Simulation summary

Within PBEsol, the (110) surface of HfTi3Pd2 [P4mm] (6.6 Å film) is found to have a WF of 4.0 eV. a Pd7Ti3(100) slab [C2/m, #12] (20.6 Å film) was studied in r2SCAN+SOC (remark: doubtful: it includes the strain energy of another functional's geometry), where its γ_surf equals 2.0 J m-2. Within r2SCAN+D3(BJ)-ATM, Au substituting for Ga in α-Ga2O3 [R-3c] (25% Au) is found to have a net spin magnetic moment per cell of 2 μB and a largest local magnetic moment (spin contribution) of 0.892 μB. Within PBEsol, Fe3Ge [Fm-3m, #225] is found to have a net magnetization of 1.3 μB per atom. As measured, Fe3Ge (Fm-3m) has a saturation moment per atom of 1.323 μB (saturation magnetisation). an Al2Cu4Ni(010) slab [Cm, #8] (8.9 Å film) was studied in PBEsol, where its density of electronic states g(E) within roughly 0.2 eV on either side of the Fermi level equals 0.363 states/eV per atom. Within PBEsol, a WZ AlAs(11-20) slab (18.0 Å film) is found to have a γ_surf of 0.7 J m-2. Au substituting for Nb in 1T-NbS2 [P-3m1] (1 in 9) was studied in LDA, where its density of electronic states g(E) within roughly 0.4 eV on either side of the Fermi level equals 0.499 states/eV per atom. Within HISS, a Zn2CdMg2Se5(11-20) slab [R3m, #160] (6.2 Å film) is found to have a computed Eg of 3.3 eV. a SnInCu2Pd2(100) slab [I4mm, #107] (3.8 Å film) was studied in PBEsol+DMFT, where its long-time d-shell moment in the paramagnet (maximum over sites) equals 0.015 μB, its largest instantaneous d-shell magnetic moment equals 0.637 μB and its m*/m_band equals 1.008. Zr6C2N3O [C2/m, #12] was studied in BEEF-vdW (remark: doubtful: it includes the strain energy of another functional's geometry), where its formation energy equals -1.6 eV per atom. chalcopyrite GaCuSe2 was studied in HSE06, where its computed largest gap near EF equals 1.366 eV and its computed E_LUMO − E_HOMO equals 1.366 eV. Experimentally, it has a band gap of 1.66 eV (chalcopyrite). Niobium-site zirconium (Zr_Nb) in Mo6NbTaTi [Fmm2, #42] (1 in 4) was studied in PET-MAD-S 1.6 (machine-learned potential), where its substitution energy equals 0.5 eV. Al2PAs [Pca21, #29] was studied in r2SCAN, where its computed largest gap near EF equals 1.108 eV and its computed E_LUMO − E_HOMO equals 1.108 eV. Within PBEsol, a (010) surface slab of Mg2BN2Br (about 10 Å thick, with Al for the outermost B) is found to have an EA of 3.3 eV. Te substituting for Se in W3VS7Se [P3m1] (1 in 4) was studied in rVV10, where its density of electronic states g(E) within roughly 0.4 eV on either side of the Fermi level equals 0.183 states/eV per atom, its spin polarization around the Fermi energy equals -29.45 %, its net spin magnetic moment per cell equals 3.271 μB and its largest local magnetic moment (spin contribution) equals 0.754 μB. Within PET-OMAD-S (machine-learned potential), CdCaBaPAs [Cmc21, #36] is found to have an average volume per atom of 27 Å^3/atom. The (100) surface of VNi [P4/nmm] (8.8 Å film) was studied in PBEsol, where its WF equals 4.2 eV. SnSrO2 [Pmmn, #59] was studied in r2SCAN, where its average volume per atom equals 21 Å^3/atom. Within HSE06, the neutral lanthanum self-interstitial (La_i) in AgRuLa2C [P4/mmm, #123] (30-atom cell, from the pure elements) (remark: doubtful: it includes the strain energy of another functional's geometry) is found to have a formation enthalpy of 4.6 eV. Se substituting for Ir in IrO2 [Pa-3] (1 in 16) was studied in r2SCAN, where its unit-cell edge length a equals 4.889 Å, its doped-site bond distance d_avg, averaged over the 6 nearest neighbours equals 2.042 Å and its atomic volume change ΔΩ/Ω0 equals 0.530 %. HgNaRbF6 [P312, #149] was studied in PBEsol (remark: doubtful: the cell is unstable against strain in DFT), where its elastic constant C11 equals 15.86 GPa, its elastic constant C12 equals 36.09 GPa, its elastic constant C13 equals 14.68 GPa, its elastic constant C33 equals 22.11 GPa and its elastic constant C44 equals 10.31 GPa. Within PBEsol, VBa2S4 [I4/mmm, #139] is found to have an average volume per atom of 23 Å^3/atom. TiTe [P4/nmm, #129] was studied in rVV10, where its formation energy equals -0.6 eV per atom. Within r2SCAN, hafnium-site cadmium (Cd_Hf) in tetragonal perovskite HfSrO3 (1 in 6) is found to have a unit-cell edge length a of 5.750 Å, a c lattice constant of 8.319 Å, a doped-site bond distance d_avg, averaged over the 6 nearest neighbours of 2.185 Å and an atomic volume change ΔΩ/Ω0 of 1.238 %. Palladium-site gold (Au_Pd) in Pd2MgCaSi2 [P-3m1, #164] (1 in 18) was studied in r2SCAN, where its unit-cell edge length a equals 4.251 Å, its c lattice constant equals 6.983 Å, its doped-site bond distance d_avg, averaged over the 7 nearest neighbours equals 2.728 Å and its atomic volume change ΔΩ/Ω0 equals 0.263 %. A neutral vanadium antisite on the hafnium site (site 1 of 3) in TaHf3VS10 [P3m1, #156] (45-atom cell, from the pure elements) was studied in r2SCAN+D3(BJ), where its formation enthalpy equals 2.6 eV. In4CuPd [I422, #97] was studied in r2SCAN (remark: doubtful), where its density of electronic states g(E) within roughly 0.2 eV on either side of the Fermi level equals 0.371 states/eV per atom. Al4ZnGeN6 [Cm, #8] was studied in HISS, where its computed largest gap near EF equals 5.254 eV and its computed E_LUMO − E_HOMO equals 5.254 eV. Within PBEsol, the (100) surface of TaAsTe [Immm] (5.4 Å film) is found to have a WF of 4.5 eV. a PdTa3(100) slab [Cmmm, #65] (8.6 Å film) was studied in HSE06, where its computed Eg equals 0.0 eV. Within HSE03, the (100) surface of In5PAs2Sb2 [I-4m2] (4.4 Å film) is found to have an EA of 3.6 eV. Nb5Ta2 [R-3m, #166] was studied in HSE12s, where its density of electronic states g(E) within roughly 0.2 eV on either side of the Fermi level equals 1.194 states/eV per atom.